DFT results

rhombohedral Cu3In2Ni3 [R-3m, #166]
functional: PET-OMat-S (machine-learned potential)
remark: without LO-TO splitting
highest phonon wavenumber at q = 0 (without LO–TO splitting): 216 cm^-1

w-BN [P63mc], +3% uniaxial strain along [0001], other dimensions held
functional: PBE+D3(BJ)
remark: without LO-TO splitting
highest phonon wavenumber at q = 0 (without LO–TO splitting): 1097 cm^-1
measured: unstrained BN (hexagonal layered (h-BN), P63/mmc): highest zone-centre phonon 1365 cm⁻¹ (powder, Raman spectroscopy)